First-principles data

With DFT (PBEsol), we obtain for chalcopyrite CdSiAs<sub>2</sub> (space group I-42d) ((100) biaxial strain, ε<sub>∥</sub> = -2.25%, ε<sub>⊥</sub> = 0) a harmonic mean of the directional hole effective masses of 0.135 m_0, a strain energy per atom of 12.27 meV atom⁻¹ and a mean in-plane stress σ<sub>∥</sub> (positive = tensile) of -3.706 GPa.
With r2SCAN meta-GGA, we obtain for Cd<sub>6</sub>S<sub>2</sub>Se<sub>3</sub>Te (space group Cm) a computed band gap of 0.8 eV.
With HSE06 hybrid DFT, we obtain for W5SiN6 (space group P3m1) a formation energy from the elements of -0.1 eV per atom.
With DFT-LDA, we obtain for β′-TiCu<sub>4</sub> a density of states within about 0.2 eV of the Fermi energy of 0.524 states/eV per atom.
Calculations on RbNaMnH<sub>6</sub> (space group F-43m) with HSE06 hybrid DFT yield a computed band gap of 4.2 eV.
Calculations on Mo3Se3S2Te (space group Cm) with r2SCAN+D3(BJ) yield an avg. NN distance at the Mo site (6 neighbors) of 2.518 angstrom.
With r2SCAN meta-GGA, we obtain for Ti<sub>2</sub>MnPt<sub>2</sub>CuSn<sub>2</sub> (space group P-4m2) (remark: doubtful) a frequency of the lowest Γ-point optical mode (negative values denote imaginary frequencies) of 55.51 cm⁻¹.
Calculations on SnSe<sub>2</sub> (space group P2<sub>1</sub>/c) with HSE06+D3(BJ) yield a computed minimum direct energy gap of 2.256 eV. In experiments on SnSe2 (CdI2 type (C6), P-3m1), the smallest direct gap is 1.62 eV (direct transition, optical absorption).
Calculations on SrGeV2O8 (space group P-3) with DFT (PBEsol) yield a volume of 14 Å^3/atom.
With HSE06 hybrid DFT, we obtain for Ag<sub>2</sub>In<sub>5</sub> (space group C2/m) a density of states within about 0.2 eV of the Fermi energy of 0.351 states/eV per atom.
With LAK, we obtain for HfWSi<sub>2</sub>C<sub>4</sub> (space group P3m1) (P3m1-ordered, unlike-pair fraction 30%) a computed band gap of 0.0 eV.
Calculations on V<sub>2</sub>Pd<sub>3</sub> (space group I4/mmm) ([110] axis strained uniaxially by +3%) with PET-MAD-S 1.6 (machine-learned potential) yield a volume of 14 Å^3/atom.
Calculations on HoCo3Cu2 (space group P6/mmm) with PBEsol+SOC yield a net magnetization of 1.2 μB/atom.
With r2SCAN meta-GGA, we obtain for Sr2Au6Pb (space group Fm-3m) a volume of 25 Å^3/atom.
With r2SCAN meta-GGA, we obtain for RuCrCoGa (space group F-43m) (remark: doubtful) a volume of 12 Å^3/atom.
Calculations on BaSeBr (space group Immm) with PET-OMAD-S (machine-learned potential) yield a formation energy from the elements of -1.9 eV per atom.
Calculations on Ba<sub>3</sub>Ti<sub>2</sub>O<sub>3</sub>S<sub>4</sub> (space group P6<sub>3</sub>) with CHGNet 0.3.0 (machine-learned potential) yield a frequency of the lowest Γ-point optical mode (negative values denote imaginary frequencies) of 43.39 cm⁻¹.
Calculations on CaMn<sub>2</sub>O<sub>8</sub> (space group P-3m1) with r2SCAN+D3(BJ) yield a volume of 14 Å^3/atom.
Calculations on C<sub>6</sub>H<sub>5</sub>NS<sub>3</sub> (space group P2<sub>1</sub>/m) (at a pressure of 1 GPa) with r2SCAN+D3(BJ) yield a lattice parameter along the a axis of 7.312 angstrom, a b-axis lattice constant of 6.290 angstrom, a unit-cell edge length c of 8.474 angstrom, a density of 1.734 g cm⁻³, an average nearest-neighbor distance of 1.281 angstrom and an average distance from the S site to its first coordination shell of 1.649 angstrom.
Calculations on HfAs<sub>2</sub> (space group Pnma) with DFT (PBEsol) yield a density of states within about 0.4 eV of the Fermi energy of 0.154 states/eV per atom.
Calculations on monoclinic GdNbO<sub>4</sub> ([010] axis strained uniaxially by +1%) with HSE06 hybrid DFT (remark: doubtful: the k-points may have missed a band edge, or a crossing of bands) yield a computed band gap of 5.2 eV. When unstrained GdNbO4 (monoclinic fergusonite, C2/c) is measured, the band gap is 4.93 eV (powder, UV-vis diffuse reflectance).
Calculations on chalcopyrite LiGaTe<sub>2</sub> (space group I-42d) with DFT (PBEsol) yield a lattice parameter along the a axis of 6.319 angstrom, a unit-cell edge length c of 11.77 angstrom, a density of 4.693 g cm⁻³ and an average nearest-neighbor distance of 2.649 angstrom. In the lab, it shows a = 6.338, c = 11.701 Å (chalcopyrite, 300 K, powder XRD).
Calculations on NbHf<sub>2</sub>Se<sub>2</sub>Te<sub>4</sub> (space group P3m1) with PET-OMat-S (machine-learned potential) (remark: doubtful: it includes the strain energy of another functional's geometry) yield a formation energy from the elements of -0.7 eV per atom.
With r2SCAN+D3(BJ), we obtain for C<sub>17</sub>H<sub>22</sub>B<sub>10</sub> (space group P-1) (remark: doubtful: the cell isn't fully relaxed) a harmonic mean of the directional hole effective masses of 5.446 m_0.